LaSeBr (space group R-3m, #166) / HSEsol / mean atomic volume: 33.6 Å³/atom
NaTiF4 (space group Pbcn, #60) / r2SCAN meta-GGA / gravimetric energy density as a cathode for Na-ion batteries: 540 Wh/kg
NiSiP4 (space group P2/m) / r2SCAN meta-GGA / heat of formation: -0.25 eV atom⁻¹
Na2WCl6 (space group P-31c) / r2SCAN+rVV10 / mean atomic volume: 24.4 Å³/atom
ScNbOs2 (space group Fm-3m, #225), (100) slab / r2SCAN meta-GGA / surface formation energy: 3.04 J/m2
Pd5Tl (space group P-62m, #189) / r2SCAN meta-GGA / modulus of rigidity: 42 GPa / elastic modulus: 117 GPa
GdCdAlTiO6 (space group Pc, #7) / r2SCANh / total magnetic moment per atom: 0.70 Bohr magnetons per atom
MnO (space group P63/mmc, #194) / r2SCAN+U / heat of formation: -1.94 eV atom⁻¹ [expt.: MnO (Fm-3m): formation enthalpy = -385.2 kJ/mol (powder, tabulated thermochemical value)]
PaF4 (space group P213) / r2SCAN meta-GGA / max. atomic moment: 0.82 μB / spontaneous magnetization: 0.15 T / energy of the lowest non-ferromagnetic order relative to the ferromagnetic state: 1 meV per magnetic atom
Sc5NiTl3 (space group P63/mcm, #193) / r2SCAN meta-GGA / mean atomic volume: 22.0 Å³/atom
Tl2LaBr5 (space group Cmcm, #63) / HSE06 hybrid DFT / computed E_gap: 3.98 eV
AgHg2AuO4 (space group P-1) / vdW-DF3-opt2 / mean atomic volume: 15.2 Å³/atom
Th3IrPt2Al3 (space group P-62m, #189) / r2SCAN meta-GGA / crystallographic density D_x: 11.84 g/cm³ / decomposition energy ΔE_d (compound minus competing phases): -8 meV atom⁻¹ / atomization energy per atom: 6.35 eV atom⁻¹ / total density of states (TDOS) at E_F: 0.65 per eV per atom
Ce2(CN2)N2 (space group P-3m1, #164) / r2SCAN+rVV10 / heat of formation: -1.27 eV atom⁻¹
I-Cu2MoS4 / r2SCAN meta-GGA / optical dielectric constant calculated with r2SCAN: 6.99
Sr2Sb2Te (space group I4/mmm) / DFT (PBE) / total magnetic moment per atom: 0.00 Bohr magnetons per atom
Sr4N2BrF (space group R-3m, #166) / GW (G₀W₀@r2SCAN) / computed E_gap: 3.00 eV
SrLaI4 (space group C2/c, #15) / r2SCAN+rVV10 / mean atomic volume: 38.8 Å³/atom [expt.: volume = 38.87 Å³/atom (diffraction)]
Bi2ZnTiO6 (space group Pm, #6) / r2SCAN+rVV10 / heat of formation: -2.02 eV atom⁻¹
LuThTaO6 (space group P-6) / r2SCAN meta-GGA / crystallographic density D_x: 11.52 g/cm³ / decomposition energy ΔE_d (compound minus competing phases): 289 meV atom⁻¹ / atomization energy per atom: 7.38 eV atom⁻¹
cinnabar HgTe (space group P3121, #152) / r2SCAN+rVV10 / total magnetic moment per atom: 0.00 Bohr magnetons per atom
AgAuIn6Bi2 (space group P4mm, #99) / r2SCAN meta-GGA / mean atomic volume: 27.1 Å³/atom
Cs2SeBr6 (space group Fm-3m, #225) / r2SCAN+rVV10 / heat of formation: -1.11 eV atom⁻¹
K2MgF4 (space group I4/mmm) / r2SCAN+rVV10 / crystallographic density D_x: 2.93 g/cm³ / decomposition energy ΔE_d (compound minus competing phases): -1 meV atom⁻¹ / atomization energy per atom: 4.47 eV atom⁻¹ [expt.: density = 2.88 g/cm³ (pycnometry)]